First-principles data

Within BLYP, hexagonal TaSi2 is found to have a unit-cell edge length a of 4.897 Å and a c-axis length of 6.652 Å. In experiments on it, a = 4.78, c = 6.56 Å (C40).
Within optB88-vdW, rock-salt HfN (space group Fm-3m) is found to have a unit-cell edge length a of 4.542 Å. In experiments on HfN (Fm-3m), a = 4.525 Å.
Within rVV10, AgTi2 (space group I4/mmm) is found to have a unit-cell edge length a of 2.937 Å and a c-axis length of 12.166 Å. Experimentally, it has a = 2.96, c = 11.85 Å (MoSi2 type (C11b), converted to the accepted unit cell).
paraelectric SbSI (space group Pnma) was studied in PBEsol, where its unit-cell edge length a equals 8.468 Å, its unit cell dimension b equals 4.037 Å and its c-axis length equals 10.176 Å. In experiments on it, a = 8.49, b = 4.16, c = 10.1 Å (diffraction, on the paper's own axes).
Ba6Al4B14O33 (space group P-1) was studied in r2SCAN+D4, where its unit-cell edge length a equals 7.004 Å, its unit cell dimension b equals 13.866 Å, its c-axis length equals 14.717 Å, its interaxial angle alpha equals 86.50 deg, its β equals 89.04 deg and its γ equals 83.37 deg.
Li2SiO3 (space group Cmc2_1) was studied in PBE, where its unit-cell edge length a equals 9.447 Å, its unit cell dimension b equals 5.432 Å and its c-axis length equals 4.731 Å. In the lab, it shows a = 9.394, b = 5.404, c = 4.649 Å (298 K, diffraction, on the paper's own axes).
hexagonal PbPt was studied in BEEF-vdW, where its unit-cell edge length a equals 4.446 Å and its c-axis length equals 5.616 Å. Measurements on PbPt (P63/mmc) find a = 4.26, c = 5.47 Å (powder X-ray diffraction).
Na2CdGe2Se6 (space group Cc) was studied in PBEsol, where its unit-cell edge length a equals 7.581 Å, its unit cell dimension b equals 13.224 Å, its c-axis length equals 12.091 Å and its β equals 98.81 deg.
L21 SnTiPd2 was studied in rev-vdW-DF2, where its unit-cell edge length a equals 6.425 Å. Experimentally, it has a = 6.335 Å (cubic MnCu2Al-type full Heusler, 300 K, powder XRD).
La2S3 (space group Pnma) was studied in PBE0, where its unit-cell edge length a equals 7.596 Å, its unit cell dimension b equals 4.147 Å and its c-axis length equals 15.881 Å. Measurements on it find a = 7.66, b = 4.22, c = 15.95 Å (diffraction, on the paper's own axes).
GdAlO3 perovskite (space group Pnma) was studied in PBEsol, where its unit-cell edge length a equals 5.310 Å, its unit cell dimension b equals 7.426 Å and its c-axis length equals 5.228 Å. In the lab, it shows a = 5.29, b = 7.44, c = 5.25 Å (powder XRD, on the paper's own axes).
Within r²SCAN, TbPO4 (space group I4_1/amd) is found to have a unit-cell edge length a of 6.926 Å and a c-axis length of 6.043 Å. In experiments on it, a = 6.942, c = 6.064 Å (diffraction).
CaC2 (space group I4/mmm) was studied in rVV10, where its unit-cell edge length a equals 3.870 Å and its c-axis length equals 6.384 Å. As measured, CaC2 (I4/mmm) has a = 3.89, c = 6.38 Å (I, tetragonal).
CsCl-type OsTi was studied in r²SCAN, where its unit-cell edge length a equals 3.085 Å. As measured, it has a = 3.077 Å (B2).
Within vdW-DF3-opt2, MgCaSiO4 olivine is found to have a unit-cell edge length a of 11.077 Å, a unit cell dimension b of 6.368 Å and a c-axis length of 4.836 Å. Experiment gives it a = 11.11, b = 6.389, c = 4.828 Å (diffraction, on the paper's own axes).
CsOH (space group Cmc21) was studied in SCAN, where its unit-cell edge length a equals 4.309 Å, its unit cell dimension b equals 11.319 Å and its c-axis length equals 4.477 Å.
Within BEEF-vdW, Zn4Si2O7(OH)2·H2O (space group Imm2) is found to have a unit-cell edge length a of 8.577 Å, a unit cell dimension b of 10.841 Å and a c-axis length of 5.219 Å. When it is measured, a = 8.37, b = 10.722, c = 5.118 Å (orthorhombic hemimorphite, single crystal, single-crystal X-ray diffraction, on the paper's own axes).
ThSi2-type BaGe2 (space group I4_1/amd) was studied in vdW-DF2, where its unit-cell edge length a equals 4.971 Å and its c-axis length equals 15.492 Å. As measured, BaGe2 (I41/amd) has a = 4.769, c = 14.737 Å (diffraction).
Within LDA, B2 GaRh is found to have a unit-cell edge length a of 2.970 Å. When it is measured, a = 3.01 Å (CsCl type).
NdAlGe (space group I41md) was studied in optB88-vdW, where its unit-cell edge length a equals 4.270 Å and its c-axis length equals 14.712 Å. Measurements on it find a = 4.224, c = 14.624 Å (tetragonal LaPtSi type, 4.8 K, single crystal neutron diffraction).
MgCr2O4 (space group Fd-3m) was studied in revPBE+D3, where its unit-cell edge length a equals 8.340 Å. Experimentally, MgCr2O4 (Fd-3m) has a = 8.32 Å (H1_1 (spinel type), diffraction).
Within BEEF-vdW, Rh2Si (space group Pnma) is found to have a unit-cell edge length a of 5.528 Å, a unit cell dimension b of 3.966 Å and a c-axis length of 7.423 Å. In the lab, it shows a = 5.41, b = 3.93, c = 7.38 Å (X-ray diffraction, on the paper's own axes).
Within vdW-DF2, D022 VAl3 (space group I4/mmm) is found to have a unit-cell edge length a of 3.794 Å and a c-axis length of 8.398 Å. Experimentally, it has a = 3.78, c = 8.322 Å (tetragonal).
SrGeO3 (space group Pm-3m) was studied in r²SCAN, where its unit-cell edge length a equals 3.803 Å.
Within LAK, NiTa2S5 (space group Cmcm) is found to have a unit-cell edge length a of 3.477 Å, a unit cell dimension b of 12.620 Å and a c-axis length of 15.332 Å. When it is measured, a = 3.415, b = 12.146, c = 15.097 Å (orthorhombic, earlier experimental structure determination, on the paper's own axes).
CdSr2Ge2OS6 (space group P-42_1m) was studied in PBE0, where its unit-cell edge length a equals 9.679 Å and its c-axis length equals 6.247 Å. As measured, it has a = 9.592 Å (tetragonal).
Within SCAN, beta-PdH is found to have a unit-cell edge length a of 4.087 Å. Experiment gives PdH (Fm-3m) a = 4.09 Å (powder, 77 K).
Within r2SCANh, CdSb (space group Pbca) is found to have a unit-cell edge length a of 6.527 Å, a unit cell dimension b of 8.314 Å and a c-axis length of 8.617 Å. In experiments on CdSb (Pbca), a = 6.47 Å (300 K, on the paper's own axes).
K2SO4 (space group Pnma) was studied in AM05, where its unit-cell edge length a equals 7.545 Å, its unit cell dimension b equals 5.832 Å and its c-axis length equals 10.199 Å. Experiment gives it a = 7.476, b = 5.763, c = 10.071 Å (diffraction, on the paper's own axes).
Cu12Sb4S13 (space group I-43m) was studied in rVV10, where its unit-cell edge length a equals 10.449 Å. Experimentally, it has a = 10.327 Å (tetrahedrite).
beta-Ga2O3 (space group C2/m) was studied in r²SCAN, where its unit-cell edge length a equals 12.264 Å, its unit cell dimension b equals 3.043 Å, its c-axis length equals 5.810 Å and its β equals 103.78 deg. Measurements on it find a = 4.982, c = 13.433 Å (298 K, on the paper's own axes).
Within r2SCAN+D4, LuNaS2 (space group R-3m) is found to have a unit-cell edge length a of 3.875 Å and a c-axis length of 19.715 Å. Measurements on it find a = 3.891, c = 19.85 Å (300 K, diffraction).